Calculated properties

r²SCAN+rVV10 predicts that rocksalt CaTe [Fm-3m] has a shear modulus μ of 27.4 GPa and an elastic modulus (E) of 67.5 GPa.

r2SCAN meta-GGA predicts that HfPtCu [Cmcm] has a density of 14.72 g/cc, a cohesive energy per atom of 6.14 eV atom⁻¹ and an electronic density of states at the Fermi level N(E_F) of 0.358 per eV per atom.

r2SCAN meta-GGA predicts that Gd2Tl [P6_3/mmc] has a largest atomic magnetic moment of 7.66 μB, a magnetization of 0.00 T, a magnitude of the spin polarisation of the Fermi-level density of states of 0.0 % and an energy gain of the FM state over the most stable alternative spin configuration of -5 meV per magnetic atom.

DFT (PBE) gives La2Ni2SbP [Pmmn] a magnetization M of 0.00 Bohr magnetons per atom.

DFT (PBE) gives Ba4Fe3GeO12 [Im-3] a magnetization M of 0.60 Bohr magnetons per atom.

r2SCAN meta-GGA predicts that AcSbTe [P4/nmm] has an E_f of -1.48 eV atom⁻¹.

r²SCAN+rVV10 gives KPt3Br7 [R3] a calculated E_g of 1.66 eV.

r²SCAN+rVV10 gives AgIn3As2Te2 [P-4m2] an atomic volume of 30.7 Å³ per atom.

r²SCAN+rVV10 gives Ba2PI [R-3m] a density of 4.50 g/cc, an energy relative to the most stable decomposition products of -84 meV/atom and a cohesive energy per atom of 4.07 eV atom⁻¹. Experimentally, Ba2PI (R-3m) has a density of 4.48 g/cm³ (anti-α-NaFeO2 type).

r²SCAN+U predicts that LiMnF4 [P1] (remark: the magnetic order is undecided) has a largest atomic magnetic moment of 3.27 μB, a magnetization of 0.41 T and an energy gain of the FM state over the most stable alternative spin configuration of 0.0 meV per magnetic atom.

r²SCAN+rVV10 predicts that KPdZr2Te6 [R-3] has a density of 5.16 g/cc, a cohesive energy per atom of 4.06 eV atom⁻¹ and an electronic density of states at the Fermi level N(E_F) of 0.494 per eV per atom.

r2SCAN meta-GGA predicts that La2MgZrO6 [P2_1/c] has a density of 6.13 g/cc, an energy relative to the most stable decomposition products of 4 meV/atom and a cohesive energy per atom of 6.83 eV atom⁻¹.

r2SCAN meta-GGA predicts that Co2Pd2Pt [P4_12_12] has an atomic volume of 13.6 Å³ per atom.

r2SCAN meta-GGA gives Si2BON3 [Ima2] an atomic volume of 12.9 Å³ per atom.

r2SCAN meta-GGA gives LiNbCo2H6 [Fm-3m] a density of 5.49 g/cc, a cohesive energy per atom of 3.22 eV atom⁻¹ and an electronic density of states at the Fermi level N(E_F) of 0.42 per eV per atom.

r²SCAN0 predicts that Rb2KTlF6 [Fm-3m] has an atomic volume of 19.7 Å³ per atom.

r2SCAN meta-GGA gives GdYO3 [P3m1] a magnetization M of 0.00 Bohr magnetons per atom.

r2SCAN meta-GGA gives AgSbCl6 [R-3] a density of 3.54 g/cc, an energy relative to the most stable decomposition products of 19 meV/atom and a cohesive energy per atom of 2.46 eV atom⁻¹.

r2SCAN meta-GGA gives ScBe2C2 [P6_3/mmc] an atomic volume of 9.1 Å³ per atom.

r2SCAN meta-GGA gives MnTcO4 [I41md] a magnetization M of 0.00 Bohr magnetons per atom.

r²SCAN+U gives NaVO3 [I4_1] a density of 3.18 g/cc. In experiments on NaVO3 (β, metamunirite, Pnma), the density is 2.92 g/cm³ (calculated from unit cell, X-ray).

r2SCAN meta-GGA predicts that PdV2S4 [I-4m2] has an E_f of -0.92 eV atom⁻¹.

rev-vdW-DF2 gives LiBaN [R-3m] an E_f of -0.48 eV atom⁻¹.

rev-vdW-DF2 gives Ra3Au2O4Br2 [I4/mmm] a calculated E_g of 0.00 eV.

r²SCAN+rVV10 with independent particles and HSE06's gap predicts that Th3Pt3Sb4 [I-43d] (gap: HSE06, wavelength: 589, thickness: 500) has a high-frequency dielectric constant ε_∞ in the independent-particle approximation of 19.50.

r2SCAN meta-GGA gives CaAl2Si2O8 [P-3c1] an E_f of -3.25 eV atom⁻¹. When CaAl2Si2O8 (P-1) is measured, the formation enthalpy is -4227.9 kJ/mol (298 K).

r²SCAN+rVV10 gives PbTeS3 [Pnma] a magnetization M of 0.00 Bohr magnetons per atom.

DFT (PBE) predicts that ScGa [I41/amd] has an atomic volume of 20.2 Å³ per atom. Experimentally, ScGa (Cmcm) has a volume of 19.98 Å³/atom (diffraction).

DFT (PBE) gives LaRhSn2 [Cmcm] a bulk modulus B of 81 GPa.

DFT (PBE) gives LiGdSn [F-43m] a density of 6.41 g/cc, an energy relative to the most stable decomposition products of 187 meV/atom, a cohesive energy per atom of 3.30 eV atom⁻¹ and an electronic density of states at the Fermi level N(E_F) of 0.18 per eV per atom.

r²SCAN+U predicts that Ba2ScWO6 [R-3m] has a density of 7.22 g/cc and an energy relative to the most stable decomposition products of 14 meV/atom.

r2SCAN meta-GGA gives CaSc2ZnN [P4/mmm] a shear modulus μ of 51.7 GPa and an elastic modulus (E) of 129 GPa.